trigonal HfZrTiTe$_{6}$ [P3m1] | DFT-HSE06 | D(E) averaged from about 0.2 eV below to about 0.2 eV above E$_{F}$ 0.204 states/eV per atom
Zr2Ag3 [P4/nmm], +1% biaxial strain in the (100) plane | PET-MAD-S 1.6 (machine-learned potential) (remark: without LO-TO splitting) | highest-frequency Γ mode without LO–TO splitting 200 1/cm
tetragonal CaIr$_{2}$SiGe [I4mm] | N12 | enthalpy of formation -0.81 eV atom⁻¹
tetragonal La$_{2}$ScAg$_{3}$ [P4/mmm], on the lattice of Ca2ScAg3 | DFT-PBEsol | out-of-plane (c-axis) ρλ product 15.81 10⁻¹⁶ Ω m²
trigonal KGaO$_{2}$ [P$\bar{3}$m1] | DFT-HSE06 | theoretical energy band gap 5.04 eV
hexagonal HfSiC$_{2}$ [P6$_{3}$mc] | PET-OMAD-S (machine-learned potential) (remark: without LO-TO splitting) | highest-frequency Γ mode without LO–TO splitting 830 1/cm
orthorhombic Ta$_{3}$Cu [Cmmm] | PET-OMAD-S (machine-learned potential) | average volume per atom 16.2 Å³ per atom
Au2Si [Cmcm] | TM (remark: doubtful: it relaxed to a cell whose proportions differ from the given one's by over 8%) | average volume per atom 18.3 Å³ per atom
Ti3Co2Ir3 [P-62m], -2.4% uniaxial strain along [0001] | MS-PBEl | D(E) averaged from about 0.2 eV below to about 0.2 eV above E$_{F}$ 0.979 states/eV per atom
cubic V$_{6}$PtAl [Pm$\bar{3}$] | DFT-r2SCAN | average volume per atom 13.6 Å³ per atom
YRhPb [P4/nmm] | DFT-PBEsol | theoretical energy band gap 0.00 eV
tetragonal Cs$_{2}$MgCl$_{4}$ [I4/mmm] | BEEF-vdW | average volume per atom 33.2 Å³ per atom; vs experimental value: Cs2MgCl4 (Pnma): volume = 34.72 Å³/atom (diffraction)